Simulation summary

At the GGA-PBEsol level, MgCdSSe (space group P3m1) shows a static ε_r of 8.4.
At the GGA-PBEsol level, wolframite-type MgMoO4 (space group P2/c) (at 6 GPa) shows a static ε_r of 14.3. In the lab, MgMoO4 (C2/m) at ambient pressure shows a static permittivity of 7 (polycrystal, microwave measurement).
At the r²SCAN level, CaCdSi2N4 (space group I-4) (on the lattice of CaZnSi2N4) shows a static ε_r of 10.5.
According to GGA-PBEsol, K4CsClI4 (space group Immm) has a static ε_r of 6.2.